{"compound": "W4S3Se4Te", "space_group": "Cm", "method": "GFN1-xTB (tight binding)", "remark": "doubtful: it relaxed to a cell whose proportions differ from the given one's by over 8%", "mean atomic volume [Å^3/atom]": 18.2}
{"compound": "Co4NiRh2", "space_group": "Imm2", "system": "ε_biax = -2.4% in the (100) plane", "method": "GGA-PBE", "mean atomic volume [Å^3/atom]": 11.6}
{"compound": "CaAl2SnO6", "space_group": "R32", "system": "at 10 GPa", "method": "GGA-PBEsol", "mean atomic volume [Å^3/atom]": 9.6}
{"compound": "B3PSb2", "space_group": "P3m1", "method": "PET-OMat-S (machine-learned potential)", "mean atomic volume [Å^3/atom]": 16.1}
{"compound": "Si8Ti5Zr3", "space_group": "Pmm2", "method": "PET-OMAD-S (machine-learned potential)", "mean atomic volume [Å^3/atom]": 15.6}
{"compound": "KMgSb", "space_group": "P4/nmm", "system": "ε_biax = -4.5% in the (001) plane", "method": "PET-MAD-S 1.6 (machine-learned potential)", "mean atomic volume [Å^3/atom]": 29.9, "experiment": "unstrained KMgSb (P4/nmm): volume = 31.65 Å³/atom (diffraction)"}
{"compound": "LuO8ScTa2", "space_group": "P2", "method": "MACE-MPA-0+D3(BJ) (machine-learned potential)", "mean atomic volume [Å^3/atom]": 12.1}
{"compound": "ω-elemental tantalum", "method": "GGA-PBEsol", "mean atomic volume [Å^3/atom]": 18.0, "experiment": "Ta (P-421m): volume = 18.41 Å³/atom (diffraction)"}
{"compound": "zirconium orthogermanate (ZrGeO4)", "space_group": "I-4m2", "system": "ε_biax = +4.5% in the (110) plane", "method": "r2SCAN meta-GGA", "mean atomic volume [Å^3/atom]": 12.9, "experiment": "unstrained ZrGeO4 (I41/a): volume = 10.41 Å³/atom (diffraction)"}
{"compound": "TeBr2", "space_group": "P42/mnm", "method": "r2SCAN+D3(BJ)", "mean atomic volume [Å^3/atom]": 42.3}
{"compound": "Pt2Se3Te", "space_group": "P2/m", "system": "ε_biax = -1% in the (001) plane", "method": "r2SCAN+D3(BJ)", "mean atomic volume [Å^3/atom]": 22.0}
{"compound": "Mg2Hg4S3Se3", "space_group": "P3m1", "method": "r2SCAN meta-GGA", "mean atomic volume [Å^3/atom]": 26.7}
{"compound": "caesium silver indium chloride double perovskite", "method": "PET-OMat-S+D3(BJ) (machine-learned potential)", "mean atomic volume [Å^3/atom]": 29.0, "experiment": "volume = 28.68 Å³/atom (213 K, diffraction)"}
{"compound": "Mo3ReS8", "space_group": "P-6m2", "system": "0.5 GPa", "method": "PBE+D3(BJ)", "mean atomic volume [Å^3/atom]": 17.0}
{"compound": "NbAs", "space_group": "I41md", "method": "GGA-PBEsol", "mean atomic volume [Å^3/atom]": 17.1, "experiment": "volume = 17.39 Å³/atom (diffraction)"}
{"compound": "PdNi3GeSi3", "space_group": "Pm", "method": "GGA-PBE", "mean atomic volume [Å^3/atom]": 13.3}